Simulation summary

[r2SCAN+rVV10] α-cristobalite SiO2(101) surface with 4.9 single silanol groups per nm², band of the Si-O stretch of O bonded to Ru and Si (mixed with the motion of the slab's own bonds; one mode per cell) at the reacting site after the step O-H* + RuCp2 → O-Ru(C5H5)* + CpH, 1.6 nm² surface cell (remark: not checked against measurements; the product may have lower forms): infrared intensity per cell for polarization perpendicular to the surface = 240 km/mol
[PBE0-D3(BJ)//ωB97X-D3(BJ)] gas-phase ion-pair formation e⁻ + Co(CO)2(NO)(OH2) → Co(CO)(NO)(OH2)⁻ (as loosely held pieces) + CO⁺ + e⁻ (remark: not checked against measurements): thermodynamic energy threshold E_thr at 0 K = 14.05 eV
[r2SCAN on HSE06 geometries] 4H-SiC, interstitial Ni atom, 4H polytype, charge +1, spin 1/2, about Cs symmetry, nucleus: Si with 4 C at 1.85 to 2.00 Å and 1 Ni at 2.26 Å, 2.26 Å from the atom with the most spin: local spin population from Voronoi analysis = 0.019 electrons
[r2SCAN] W2N (I41/amd, #141), diffusion of interstitial Cu: Q_Bader(Cu), lowest-energy state = -0.78 e, magnetic moment of the copper atom in the minimum-energy configuration = 0.0 μ_B, relaxation volume in the lowest-energy state = 19.9 Å^3, minimum Cu-W distance in the ground state = 2.30 Å, minimum Cu-N distance in the ground state = 2.89 Å
[transition-state theory on rev-vdW-DF2//r2SCAN+rVV10] clean Ru(0001) surface, reaction Ru(tmm)(CO)3 → Ru(tmm)(CO)2* + CO* (Ru(tmm)(CO)3 = tricarbonyl(trimethylenemethane)ruthenium) at a full inhibitor layer of C6H6 (bound by C6H6 → C6H6*; 2.5 per nm²), less one molecule per cell,, 10 Pa gas pressure, 1.57 nm² cell (remark: not checked against measurements; the product can fall back, so it assumes a further step that takes 1 s; with estimated vibrations): log10 of the net turnover frequency in s⁻¹ at 150 °C, neglecting competing reactions = 3.9, log10 of the net turnover frequency in s⁻¹ at 250 °C, neglecting competing reactions = 3.3, log10 of the net turnover frequency in s⁻¹ at 350 °C, neglecting competing reactions = 2.8
[HSE06 ΔSCF on r2SCAN geometries] non-crystalline In–Ga–Zn oxide with [In]:[Ga]:[Zn] = 3:2:1, Zn atom (neighbours O at 1.94, 1.99, 2.03 and 2.03 Å; nearest metal Ga at 3.02 Å; 2.9 Å from the defect) at an O vacancy (charge +2; the missing O was bonded to 3 In and 1 Ga; nearest metals Ga at 2.1 Å, In at 2.3 Å, In at 2.4 Å, In at 2.8 Å and Zn at 2.9 Å) (remark: not checked against measurements; a learned potential made the glass; includes a lasting rearrangement of the glass; without the cell's charged background, about 0.2 eV higher per unit of positive charge): Zn 2p core-level binding energy shift relative to the Zn average in the defect-free film = -0.01 eV
[LAK on r2SCAN geometries] a-InGaZnO4 at a low density of 4.75 g/cm³, Ga atom (bonded to 4 O; 3.04 Å from the defect) at interstitial H (charge -1; as H on metal; nearest metals In at 1.8 Å, Ga at 3.0 Å, Ga at 3.0 Å, In at 3.0 Å and Zn at 3.1 Å) (remark: such values missed their lab check; a learned potential made the glass; usually not the lowest form at this charge): C_Q(⁷¹Ga) = -22.3 MHz
[ωB97M-V//ωB97X-D3(BJ)] gaseous Zr(NMe2)⁺, triplet, rearranged, cation of: (dimethylamido)zirconium (remark: the singlet is spin-contaminated, so the true gap is probably about twice this): relative electronic energy of the singlet (triplet = 0) = 0.16 eV
[r2SCAN] amorphous In-Zn-O with In:Zn = 1:1, O atom (bonded to 2 In and 2 Zn; 2.86 Å from the defect) at an O vacancy (charge 0; the missing O was bonded to 2 In and 1 Zn; nearest metals Zn at 1.7 Å, In at 1.7 Å, In at 2.1 Å, In at 3.2 Å and In at 3.4 Å) (remark: such values missed their lab check; a learned potential made the glass): ¹⁷O QCC (C_Q) = 2.01 MHz, electric-field-gradient (EFG) asymmetry η = 0.45
[r2SCAN-D4//ωB97X-D3(BJ)] gas-phase DEA reaction TiClBr3 + e⁻ → TiBr3⁻ + Cl (remark: not checked against measurements): thermodynamic energy threshold E_thr at 0 K = 2.13 eV
[detailed balance with unit sticking on rev-vdW-DF2] CH3OH adsorbed on Al/Rh-terminated RhAl(110) (remark: this method missed its lab check on binding energies): log₁₀ of the desorption rate coefficient in s⁻¹ at 200 °C = 9.1, log₁₀ of the desorption rate coefficient in s⁻¹ at 300 °C = 10.3, log₁₀ of the desorption rate coefficient in s⁻¹ at 400 °C = 11.0
[r2SCAN] Ba5Ga5Pb (P-6m2, #187): unit-cell edge length a = 6.053 Å, unit cell dimension c = 10.928 Å; vs measured: a = 6.018, c = 10.915 Å (diffraction)